Task: estimate the DFT (PBEsol) result for BaGe5 (P6/mmm, No. 191).
Answer: volume 22 Å³/atom
Experimentally, BaGe5 (Imma) has a volume of 23.24 Å³/atom (293 K, diffraction).